{"formula": "Ag1 Au1 Nb2 Sc2", "sg": "#8", "xc": "DFT (PBE)", "volume per atom [Å³/atom]": 19}
{"formula": "Ru2PtNi", "sg": "C2/m", "case": "(010) surface, 6.7 Å film", "xc": "DFT (PBE)", "WF [eV]": 4.7}
{"formula": "Al1 Ni1", "case": "(110) surface slab, thickness ≈ 14 Å, Ge substituted for the outermost Al", "xc": "DFT (PBEsol)", "mean nearest-neighbour (NN) spacing [Å]": 2.463, "distance between the outermost atomic planes [Å]": 12.34, "distance from a substituted site to the nearest host atom in the film [Å]": 2.484}
{"formula": "WMoGe2Si2", "sg": "P4mm", "case": "neutral W vacancy, 24-atom cell", "xc": "optB88-vdW", "density of states N(E) averaged over approximately EF ± 0.4 eV [states/eV per atom]": 0.245}
{"formula": "K3 Nb1 O9 Sb1 Ta1", "sg": "#38", "xc": "MACE-MPA-0 (machine-learned potential)", "formation energy per atom [eV/atom]": -2.4}
{"formula": "(0001) Co2 Ru1 surface", "sg": "#164", "case": "12.5 Å thick film", "xc": "DFT-LDA", "remark": "doubtful: it includes the strain energy of another functional's geometry", "surface energy [J/m²]": 2.9}
{"formula": "Hf1 N4 Si2", "sg": "#6", "xc": "DFT (PBE)", "theoretical density [g cm⁻³]": 5.502, "mean nearest-neighbour (NN) spacing [Å]": 1.785, "unit-cell edge length a [Å]": 7.946, "lattice parameter b [Å]": 3.080, "cell parameter along the c axis [Å]": 7.979, "lattice parameter β (conventional cell) [deg]": 116.0}
{"formula": "Cd3 S1 Se1 Te1", "sg": "#156", "xc": "DFT (PBEsol)", "unit-cell edge length a [Å]": 4.335, "cell parameter along the c axis [Å]": 21.34}
{"formula": "Hf1 N2 Zr1", "sg": "#164", "case": "neutral nitrogen vacancy defect (next to 6 Zr), 32 atoms per supercell", "xc": "DFT (PBE)", "density of states N(E) averaged over approximately EF ± 0.4 eV [states/eV per atom]": 0.285}
{"formula": "Cl2 Cu2 P2 W1", "case": "2D sheet", "xc": "DFT (r2SCAN)", "remark": "doubtful", "EA [eV]": 3.7}
{"formula": "(111) antifluorite K2PtCl6 surface", "sg": "#225", "case": "17.3 Å thick film", "xc": "DFT (PBE)", "surface energy [J/m²]": 0.1}
{"formula": "Ge1 Si1", "sg": "#1", "case": "neutral antisite germanium on the silicon sublattice (site 2 of 6), 36-atom cell, Si-rich growth conditions", "xc": "PET-MAD-S 1.6 (machine-learned potential)", "E_form [eV]": 0.0}
{"formula": "Ge1 S1 Se1 Sn1", "sg": "#6", "case": "2D sheet, thickness 1 layer", "xc": "HSE06@PBE", "remark": "doubtful", "ionisation energy [eV]": 5.2}
{"formula": "H1 Si3", "sg": "#164", "case": "2D sheet, 2-layer", "xc": "DFT-LDA", "EA [eV]": 4.0}
{"formula": "Nb3 Si8 W1", "sg": "#71", "case": "neutral silicon vacancy defect (site 1 of 3), 36 atoms per supercell", "xc": "DFT (PBE)", "average outward breathing displacement of the defect's nearest neighbours [Å]": 0.032, "largest host-atom relaxation distance [Å]": 0.106}
{"formula": "(110) cubic InN surface", "case": "10.6 Å thick film", "xc": "hybrid DFT (HSE06)", "EA [eV]": 4.7, "experiment": "InN (P63mc): electron affinity = 5.8 eV"}
{"formula": "C1 N1 Ti2", "sg": "#12", "xc": "SevenNet-l3i5 (machine-learned potential)", "volume per atom [Å³/atom]": 10}
{"formula": "zinc-blende AlP", "sg": "F-43m", "case": "(110) surface, 5.8 Å film", "xc": "rSCAN", "EA [eV]": 5.3}
{"formula": "pyrite-type MgTe2", "xc": "DFT (PBE)", "volume per atom [Å³/atom]": 30, "experiment": "volume = 28.89 Å³/atom (diffraction)"}
{"formula": "Ag2 Se1", "sg": "#19", "xc": "DFT (PBE)", "unit-cell edge length a [Å]": 4.519, "lattice parameter b [Å]": 7.088, "cell parameter along the c axis [Å]": 7.697, "experiment": "a = 4.333, b = 7.062, c = 7.764 Å (diffraction, on the paper's own axes)"}
{"formula": "(11-20) Al2 As1 Ga1 Sb2 surface", "sg": "#156", "case": "6.4 Å thick film", "xc": "LAK", "ionisation energy [eV]": 5.1}
{"formula": "(10-10) Al1 Cu1 surface", "sg": "#166", "case": "5.6 Å thick film", "xc": "AM05", "remark": "doubtful: it includes the strain energy of another functional's geometry", "surface energy [J/m²]": 1.5}
{"formula": "C1 Ge1 Sn2", "sg": "#160", "xc": "DFT (PBE)", "remark": "doubtful: it includes the strain energy of another functional's geometry", "formation energy per atom [eV/atom]": 0.7}
{"formula": "3R-WS2", "sg": "R3m", "case": "sheet, 2 layers", "xc": "DFT-LDA", "computed bandgap energy [eV]": 1.4, "experiment": "WS2 (R3m): band gap = 2.38 eV (nanostructure, 1 layer, 295 K, scanning tunnelling spectroscopy)"}
{"formula": "C2 Hf3 N1", "sg": "#139", "case": "zirconium-on-hafnium substitution (next to 2 C and 4 N), 1 in every 15 substituted", "xc": "DFT (PBEsol)", "density of states N(E) averaged over approximately EF ± 0.4 eV [states/eV per atom]": 0.200}
{"formula": "HfC", "sg": "P63mc", "case": "N substituting for C (site 2 of 2), 1 in 16", "xc": "PBE0", "remark": "doubtful: the k-mesh, or the interpolation on it, may be too coarse", "computed largest Eg near the Fermi energy [eV]": 1.363, "net spin magnetic moment per cell [μB]": 0.500, "largest on-site spin moment [μB]": 0.029}
{"formula": "(100) ferroelectric orthorhombic HfO2 surface", "case": "7.8 Å thick film", "xc": "DFT (PBE)", "computed minimum vertical band gap [eV]": 4.152, "experiment": "bulk HfO2 (monoclinic, P21/c): smallest direct gap = 5.61 eV (powder, 300 K, diffuse reflectance)"}
{"formula": "Cr5Te5S3", "sg": "Cm", "xc": "DFT (PBEsol)", "theoretical density [g cm⁻³]": 5.903, "mean nearest-neighbour (NN) spacing [Å]": 2.451, "unit-cell edge length a [Å]": 12.04, "lattice parameter b [Å]": 7.407, "cell parameter along the c axis [Å]": 8.233, "lattice parameter β (conventional cell) [deg]": 130.3}
{"formula": "WMoS4", "sg": "Pmma", "xc": "DFT-LDA", "remark": "doubtful: it includes the strain energy of another functional's geometry", "formation energy per atom [eV/atom]": -1.1}
{"formula": "Cr1 P1 Ti1", "sg": "#189", "xc": "PET-OMat-S (machine-learned potential)", "volume per atom [Å³/atom]": 13, "experiment": "volume = 12.96 Å³/atom (diffraction)"}
{"formula": "Al3 Ga1 O6", "sg": "#8", "xc": "PET-OMAD-S+D3(BJ) (machine-learned potential)", "Al2O3–Ga2O3 mixing energy (C2/m endmembers as reference) [meV/atom]": -3.504}
{"formula": "3C-GeC", "case": "boron-on-carbon substitution, 1 in every 16 substituted", "xc": "SevenNet-0 (machine-learned potential)", "substitution energy E_sub [eV]": 0.2}